Calculated properties

| Formula | Space group | Case | Functional | Valence band maximum below the vacuum level [eV] | lab value |
|---|---|---|---|---|---|
| ZrGeO4(001) | I41/a | 10.5 Å thick | PBEsol | 7.56 | - |
| anticotunnite Na2S(010) | - | 6.5 Å thick | LDA | 4.24 | - |
| wurtzite InAs(11-20) | P63mc | 6.4 Å thick | r2SCAN | 5.45 | InAs (F-43m): ionisation energy = 5.3 eV (photoemission threshold) |
| Li3AgCl3Br | I4mm | (100) surface, 12.9 Å film | HSE06@PBE | 6.91 | - |
| Ga2AsSb(11-20) | P3m1 | 4.2 Å thick | r2SCAN | 5.51 | - |
| ZnO(10-10) | - | 11.4 Å thick | PBE | 5.79 | ionisation energy = 8 eV ((10-10) face) |
| Ga3AsSb2(100) | I-4m2 | 4.2 Å thick | LDA | 5.02 | - |
| Ta2O5(010) | Cmmm | 19.3 Å thick | r2SCAN | 5.84 | - |